Calculated properties

At the DFT (PBE) level, Mg2PtZn in P4/mmm, No. 123 shows a theoretical band gap of 0.00 eV. According to WC, Ba2O6PbZr in P4/mmm, No. 123 has a theoretical band gap of 0.58 eV. According to DFT (PBE), AgPd in P3m1, No. 156 (+2.4% biaxial strain in the (11-20) plane) has a lattice constant a of 2.884 Å, a lattice constant c of 9.600 Å, a density of 10.52 g/cm³, a mean distance to the nearest neighbour of 2.792 Å, a shortest distance from Pd to its first shell of neighbours of 2.792 Å and a longest distance from Pd to its first shell of neighbours of 2.897 Å. According to DFT (PBEsol), MoW in Cmme, No. 67 (+3% biaxial strain in the (100) plane) has a volume of 16.2 Å³/atom. At the r2SCAN meta-GGA level, In4N5Y in I4/m, No. 87 (-0.75% biaxial strain in the (001) plane) shows a theoretical smallest direct gap of 1.341 eV. At the DFT-LDA level, GaInSc2Se6 in P-3m1, No. 164 shows a formation energy of -0.89 eV/atom. According to DFT (PBE), Ca2AgGe in P4/mmm (remark: doubtful: the average over energy may be far from the value at the Fermi level itself, and can even change the other way) has a density of states within about 0.4 eV of the Fermi level of 0.390 states/eV per atom. At the DFT (PBE) level, AlCu3In2O6 in C2/m, No. 12 (at 6 GPa) shows an electron effective mass of 0.50 m_e. At the DFT (PBE) level, AlCu2GaO4 in P-3m1, No. 164 (-2.4% biaxial strain in the (10-10) plane, other dimensions held) shows an energy relative to the unstrained cell of 19.78 meV/atom and a mean in-plane stress, positive in tension of -12.50 GPa. At the DFT (PBE) level, Al3CoNi2 in P4/mmm, No. 123 (+4.5% shear strain between [100] and [001]) shows a density of states within about 0.2 eV of the Fermi level of 0.475 states/eV per atom, an energy relative to the unstrained cell of 10.18 meV/atom and a shear stress of 6.066 GPa. At the PET-OMat-S (machine-learned potential) level, Sb2Se2SnTe2 in R3m, No. 160 (remark: doubtful: it includes the strain energy of another functional's geometry) shows a formation energy of -0.23 eV/atom. According to PET-OMat-S (machine-learned potential), HfO9Sr3Ti2 in P4/mmm, No. 123 (+2.25% biaxial strain in the (001) plane, other dimensions held) has an energy relative to the unstrained cell of 15.38 meV/atom and a mean in-plane stress, positive in tension of 7.954 GPa. According to DFT (PBEsol), C4MoZr3 in C2/m, No. 12 (+3% uniaxial strain along [001]) has a volume of 12.2 Å³/atom. At the rev-vdW-DF2 level, diselenium dibromide in Aea2, No. 41 (at 4 GPa) shows a lattice constant a of 15.97 Å, a lattice constant b of 6.234 Å, a lattice constant c of 3.891 Å, a density of 5.450 g/cm³, a mean distance to the nearest neighbour of 2.517 Å and a shortest distance from Br to its first shell of neighbours of 2.550 Å. In experiments on SeBr (Aea2), a = 14.069, b = 6.744, c = 5.309 Å (diffraction, on the paper's own axes). At the r2SCAN meta-GGA level, GeLa2O7Si in Cm, No. 8 (remark: without LO-TO splitting) shows a highest zone-center phonon of 969 cm-1. At the DFT (PBEsol) level, pyrophanite (TiMnO3) in R-3 (remark: not the ground state) shows a volume of 10.5 Å³/atom. In the lab, it shows a volume of 10.89 Å³/atom (diffraction).